Q: What does PBEsol give for Mg4PtAu3Sb4 [P-43m]?
A: The ΔE_f is -0.5 eV atom⁻¹.

Task: estimate the PBEsol result for CsRbCaCl2Br2 [I4mm].
Answer: longitudinal sound speed in the polycrystalline material 3.006 km/s, transverse sound velocity v_t of the polycrystalline aggregate 1.609 km/s and Debye temperature derived from elastic moduli 163.0 K

In experiments on MgSe (phase not stated), the density is 4.21 g/cm³.
Q: What does r2SCAN give for MgSe [R3m]?
A: The crystallographic density D_x is 3.261 g cm⁻³, the ⟨d_NN⟩ is 2.574 Å, the unit cell dimension a is 4.216 Å, the c is 30.75 Å and the ⟨d⟩ from the Mg site to its 4 NNs is 2.575 Å.

Q: What does rev-vdW-DF2 give for TiNbAl [P6_3/mmc] (+3.6% shear deformation between [11-20] and [1-100])?
A: The electronic DOS in a window of about ±0.2 eV centered on the Fermi energy is 0.489 states/eV per atom, the strain energy per atom is 4.960 meV atom⁻¹ and the τ_shear is 2.643 GPa.

Task: estimate the SevenNet-l3i5 (machine-learned potential) result for Mg2Ru2O8ClF [Cm].
Answer: ΔE_f -1.4 eV atom⁻¹

Q: What does PET-OMat-S (machine-learned potential) give for TiMo6Ga [Amm2]?
A: The wavenumber of the lowest-lying optical phonon at the Brillouin zone centre (negative if imaginary) is 119.0 1/cm.

In experiments on MoO3 (orthorhombic alpha-MoO3, Pnma), the smallest direct gap is 3.2 eV (nanostructure, diffuse reflectance spectroscopy).
Q: What does LDA give for beta′-MoO3 [P21/c] (-2% biaxial strain in the (001) plane)?
A: The computed E_g^dir is 1.444 eV.

Q: What does PBEsol give for Zn6SeSTe4 [I222] (-0.8% biaxial strain in the (010) plane)?
A: The atomic volume is 23 Å3/atom.

Q: What does HSE06 give for Zr3Ru6Sn2Ge [Immm]?
A: The ΔE_f is -0.9 eV atom⁻¹.

Q: What does r2SCAN give for BaMoN2 [P4/nmm]?
A: The atomic volume is 16 Å3/atom.

Task: estimate the r2SCAN result for IrCu4Al5 [P4/m].
Answer: room-temperature resistivity 14 μΩ-cm

Task: estimate the r²SCAN-L result for Ba3In3Ge2SbO14 [P321].
Answer: m_h* (harmonic average over directions) 4.552 m₀

Task: estimate the AM05 result for CrCu5 [P4/mmm] (remark: not the ground state; doubtful: it includes the strain energy of another functional's geometry).
Answer: ΔE_f 0.1 eV atom⁻¹

Q: What does PET-OMAD-S (machine-learned potential) give for Pt2Al3 [P-3m1]?
A: The VRH shear modulus G is 76.87 GPa, the VRH Young's modulus is 197.3 GPa, the elastic constant C11 is 245.8 GPa, the elastic constant C12 is 105.1 GPa, the elastic constant C13 is 94.63 GPa and the elastic constant C33 is 285.3 GPa.

Q: What does HSE06 give for TaMnIr2 [I-4m2] (remark: not the ground state)?
A: The net magnetic moment μ is 1.0 μB per atom.

Q: What does PBEsol give for CoPt3Al4 [R3]?
A: The electronic DOS in a window of about ±0.4 eV centered on the Fermi energy is 0.537 states/eV per atom, the VRH shear modulus G is 70.77 GPa, the VRH Young's modulus is 189.3 GPa, the highest Γ-point phonon frequency of the simulation cell is 372.5 1/cm, the formation energy referenced to the P213 phases of PtAl and CoAl is 25.68 meV atom⁻¹ and the Poisson's ratio from the Hill-averaged bulk and shear moduli is 0.337.

Task: estimate the r²SCAN+D3(BJ) result for BaMgPH [P6_3mc] (-2% biaxial strain parallel to (0001)).
Answer: strain energy per atom 6.582 meV atom⁻¹ and direction-averaged in-plane stress σ_ip (positive for tension) -2.304 GPa

Task: estimate the r²SCAN+SOC result for Pb3MgSeTe3 [Amm2].
Answer: ΔE_f -0.6 eV atom⁻¹

Task: estimate the BEEF-vdW result for Zn2SnSiSbAs3 [P1].
Answer: ΔE_f -0.1 eV atom⁻¹

Task: estimate the r²SCAN+SOC result for Rb2Zn2H4ClF [I4/mmm].
Answer: ΔE_f -0.7 eV atom⁻¹

Q: What does HSE06 give for ZrNbGe2Sb2 [P4mm]?
A: The electronic DOS in a window of about ±0.2 eV centered on the Fermi energy is 0.226 states/eV per atom.

Task: estimate the PET-OMAD-S (machine-learned potential) result for Be2SSe [I-42d] (remark: without LO-TO splitting).
Answer: maximum zone-center phonon frequency (no LO-TO splitting) 625 1/cm

Task: estimate the r²SCAN+D3(BJ) result for In4Al2AsSb5 [P3m1] (-1% biaxial strain parallel to (0001)).
Answer: atomic volume 31 Å3/atom

Task: estimate the rev-vdW-DF2 result for LiYSeTe [R3m].
Answer: ΔE_f -1.5 eV atom⁻¹

Q: What does PET-OMAD-S (machine-learned potential) give for HfPtPdAu [I-4m2]?
A: The ΔE_f is -0.8 eV atom⁻¹.

Task: estimate the r2SCAN result for HfZr2PbO8 [I-42m] (at 5 GPa).
Answer: wavenumber of the lowest-lying optical phonon at the Brillouin zone centre (negative if imaginary) 55.29 1/cm, mean high-frequency relative permittivity 5.386, static refractive index n(0) averaged over directions 2.321 and signed birefringence (n_ε − n_ω) -0.140

Task: estimate the HSE06 result for La2NiCuC [P4/mmm].
Answer: elastic constant C44 24.27 GPa, Poisson's ratio from the Hill-averaged bulk and shear moduli 0.317, longitudinal sound speed in the polycrystalline material 4.487 km/s, transverse sound velocity v_t of the polycrystalline aggregate 2.321 km/s and Debye temperature derived from elastic moduli 282.1 K

Q: What does r2SCAN give for InCuHfSe3 [Cmcm]?
A: The wavenumber of the lowest-lying optical phonon at the Brillouin zone centre (negative if imaginary) is 24.56 1/cm.

Q: What does HSE06 give for Ta3Mo [Immm]?
A: The atomic volume is 17 Å3/atom.

Q: What does HSE06 give for TiAl2 [P6/mmm] (remark: without LO-TO splitting)?
A: The maximum zone-center phonon frequency (no LO-TO splitting) is 419 1/cm.

Task: estimate the PET-OMat-S (machine-learned potential) result for Nb3Au [Pm-3n] (+3% biaxial strain parallel to (111)) (remark: without LO-TO splitting).
Answer: maximum zone-center phonon frequency (no LO-TO splitting) 246 1/cm

Q: What does QSGW give for barium aluminum tantalate [Fm-3m]?
A: The computed E_g^dir is 6.390 eV.